Calculated properties

Q: What does MACE-MPA-0+D3(BJ) (machine-learned potential) give for Na1 O2 S1 Ta1 (P4/mmm) (+2% (110) biaxial strain)?
A: The volume is 16 Å³ per atom.

Q: What does DFT (PBE) give for Ag1 As1 Se2 (R-3m) (at a pressure of 1.5 GPa)?
A: The volume is 21 Å³ per atom.
Measurements on Ag1 As1 Se2 (R-3m) at ambient pressure find a volume of 22.54 Å³/atom (diffraction).

Q: What does r2SCAN meta-GGA give for Au3 Cu3 Sn2 (Amm2) (under uniaxial strain of -1.5% in the [010] direction)?
A: The volume is 17 Å³ per atom.

Task: estimate the PBE+rVV10L result for Mo2 S2 Se1 Te1 (P3m1) (+1% (0001) biaxial strain).
Answer: volume 21 Å³ per atom

Q: What does GFN1-xTB (tight binding) give for Mo1 S3 Se1 W1 (P3m1) (remark: doubtful: it relaxed to a cell whose proportions differ from the given one's by over 8%)?
A: The volume is 18 Å³ per atom.

Q: What does DFT (PBEsol) give for Bi1 Li2 P1 Pb1 (P4mm)?
A: The volume is 24 Å³ per atom.

Task: estimate the DFT (PBEsol) result for CoAgNi2Ge4 (Pm).
Answer: volume 14 Å³ per atom

Q: What does CHGNet 0.3.0 (machine-learned potential) give for Fe1 La1 O6 Sb2 (R3) (at a pressure of 7.5 GPa)?
A: The volume is 13 Å³ per atom.